DFT results

PdF2 (I41/amd), on the lattice of PdO2 by GGA-PBE (remark: doubtful) => N(E) within ~0.2 eV of E_F 0.676 states/eV per atom
orthorhombic CoNiSi2 (#31), lattice fixed to that of PtNiSi2 by LAK => N(E) within ~0.2 eV of E_F 0.264 states/eV per atom
Zr4WC5 (R-3m) by GGA-PBEsol => N(E) within ~0.2 eV of E_F 0.243 states/eV per atom
Co2PtPdSi2 (P-4m2), +4.5% uniaxial strain along [001] by revPBE => N(E) within ~0.2 eV of E_F 0.544 states/eV per atom
cubic antimony (Sb) (#221) by GGA-PBEsol (remark: doubtful) => N(E) within ~0.2 eV of E_F 0.497 states/eV per atom
tetragonal NaYAsBr (#123), (001) biaxial strain, ε = -3% by r²SCAN (remark: doubtful) => N(E) within ~0.2 eV of E_F 0.023 states/eV per atom
InAlNSb (Cm) by GGA-PBEsol (remark: doubtful) => N(E) within ~0.2 eV of E_F 0.230 states/eV per atom
MoW (Cmmm), on the lattice of TiW by GGA-PBEsol => N(E) within ~0.2 eV of E_F 0.532 states/eV per atom, average Fermi velocity 7.624 10⁵ m/s
B2 TiRu by GGA-PBEsol => N(E) within ~0.2 eV of E_F 0.263 states/eV per atom, average Fermi velocity 6.617 10⁵ m/s
orthorhombic Sr2Tl2NP (#47), at 0.5 GPa by r²SCAN => N(E) within ~0.2 eV of E_F 0.460 states/eV per atom
orthorhombic Ti2TaMoSi4 (#25), (001) biaxial strain, ε = +1.5% by r²SCAN => N(E) within ~0.2 eV of E_F 0.446 states/eV per atom, elastic strain energy 6.450 meV atom⁻¹, mean biaxial stress (tension positive) 3.966 GPa
Pt2Ni2SiGe3 (Pm), +0.5% uniaxial strain along [001] by RPBE => N(E) within ~0.2 eV of E_F 0.365 states/eV per atom
YLuAsBi (R3m) by WC => N(E) within ~0.2 eV of E_F 0.186 states/eV per atom, average Fermi velocity 6.658 10⁵ m/s
Ta3VC4 (C2/m), on the lattice of Ta3NbC4 by GGA-PBEsol => N(E) within ~0.2 eV of E_F 0.455 states/eV per atom, maximum site-projected spin moment 0.000 μ_B
monoclinic ordered Ge0.25Si0.75C (#8) by GFN1-xTB (tight binding) => N(E) within ~0.2 eV of E_F 0.239 states/eV per atom
rhombohedral BePbAs2 (#160), -3.6% uniaxial deformation along [11-20] by WC => N(E) within ~0.2 eV of E_F 0.150 states/eV per atom, average Fermi velocity 5.907 10⁵ m/s
CaFe2As2 (I4/mmm), on the lattice of CaPd2As2 by GGA-PBEsol => N(E) within ~0.2 eV of E_F 1.043 states/eV per atom, spin polarization near E_F -33.00 %, maximum site-projected spin moment 1.457 μ_B, Drude ħω_p (rms average over x, y and z) 3.296 eV, basal-plane Drude plasma energy ħω_p 3.595 eV, ω_p ∥ c 2.597 eV [experiment: unstrained CaFe2As2 (I4/mmm): ordered moment 0.8 μB (for Fe), plasma energy 1.86 eV (single crystal, in the basal plane, 300 K, ab-plane reflectance)]
hexagonal diamond Sn (P63/mmc) by GGA-PBEsol => N(E) within ~0.2 eV of E_F 0.054 states/eV per atom, modulus of rigidity (Hill average) 22.89 GPa, aggregate Young's modulus Y (VRH) 58.19 GPa, C11 75.96 GPa, C12 29.35 GPa, C13 20.63 GPa [experiment: Sn (I41/amd): shear modulus 19 GPa (single crystal); Sn (body-centred tetragonal, I41/amd): Young's modulus 55 GPa]
trigonal Pt2Si3C3Sn2 (#156), under biaxial strain of +2.4% in the (11-20) plane, other dimensions fixed by optB86b-vdW => N(E) within ~0.2 eV of E_F 0.312 states/eV per atom
monoclinic Ta3PdSi4 (#6) by GGA-PBEsol => N(E) within ~0.2 eV of E_F 0.483 states/eV per atom
NbSbI (R3m) by r²SCAN => N(E) within ~0.2 eV of E_F 0.960 states/eV per atom, average Fermi velocity 2.743 10⁵ m/s
orthorhombic SRO (SrRuO3) (#74), (001) biaxial strain, ε = +3% by GGA-PBEsol => N(E) within ~0.2 eV of E_F 0.469 states/eV per atom, spin polarization near E_F -33.23 %, maximum site-projected spin moment 0.963 μ_B, elastic strain energy 17.13 meV atom⁻¹, mean biaxial stress (tension positive) 7.536 GPa [experiment: unstrained SrRuO3 (perovskite, Pnma): ordered moment 1.4 μB (for Ru, neutron diffraction)]
rhombohedral CoNiSi4 (#166), +1.5% uniaxial deformation along [0001] by GGA-PBEsol => N(E) within ~0.2 eV of E_F 0.184 states/eV per atom, elastic strain energy 2.279 meV atom⁻¹
tetragonal ordered Li0.5Na0.5O (#123) by r²SCAN => N(E) within ~0.2 eV of E_F 1.995 states/eV per atom, average Fermi velocity 1.190 10⁵ m/s